Computed values

| crystal | symmetry | method | remark | result | lab value |
|---|---|---|---|---|---|
| orthorhombic TiHfPb2O6 | Pmm2 | GGA-PBEsol | doubtful | electron band mass 1.04 mₑ | - |
| kyawthuite (BiSbO4) | - | GGA-PBEsol | - | lattice parameter a 12.00 Å; b-axis lattice constant 4.936 Å; lattice parameter c 5.495 Å; crystallographic density D_x 8.368 g cm⁻³; average nearest-neighbor distance 2.020 Å; lattice parameter β (conventional cell) 105.8 deg | b = 4.878 Å (single crystal, single-crystal XRD, on the paper's own axes) |